Simulation summary

compound & symmetry & functional & remark & heat of formation [eV per atom] & experiment \\
\hline
Fe2CrMn & Fm-3m & MACE-MPA-0 (machine-learned potential) & - & 0.07 & - \\
La3Ga & P4/mmm & PET-OMat-S (machine-learned potential) & - & -0.27 & - \\
CsUF6 & R-3 & HSE06 & - & -3.74 & formation enthalpy = -2739 kJ/mol (298.15 K, solution calorimetry) \\
K3RbCdP2 & R3m & r²SCAN & - & -0.46 & - \\
AgAlS2 & P42/m & WC & doubtful: it relaxed to a cell whose proportions differ from the given one's by over 8% & -0.73 & - \\
Pt5Al3 & Cmmm & TM & doubtful: it includes the strain energy of another functional's geometry & -0.87 & Pt5Al3 (Pbam): formation enthalpy = -704 kJ/mol, or -0.9121 eV/atom (quoted from the de Boer and Pretorius compilations) \\
AgNbS3 & P21/m & LDA & doubtful: it includes the strain energy of another functional's geometry & -0.76 & - \\
ZrWMn4 & F-43m & MS2 & - & 0.04 & - \\
Pd5CuIn4 & P4/mmm & PET-OMat-S (machine-learned potential) & - & -0.44 & - \\
AuSnSb & P-43m & PBEsol & - & -0.07 & - \\
TaW3S5Te3 & P3m1 & LDA & doubtful: it includes the strain energy of another functional's geometry & -0.69 & - \\
CdZrF6 & Cmme & SevenNet-0+D3(BJ) (machine-learned potential) & - & -3.06 & - \\
Ni2AgPb & Fm-3m & r²SCAN & - & 0.22 & - \\
LuPt2Al & Fm-3m & PET-OMAD-S (machine-learned potential) & - & -1.00 & - \\
Ga4Al2As3Sb3 & P3m1 & PET-OMAD-S (machine-learned potential) & - & -0.20 & - \\
Mn2Ge4SeTe5 & C2/m & PBEsol & not the ground state & -0.06 & - \\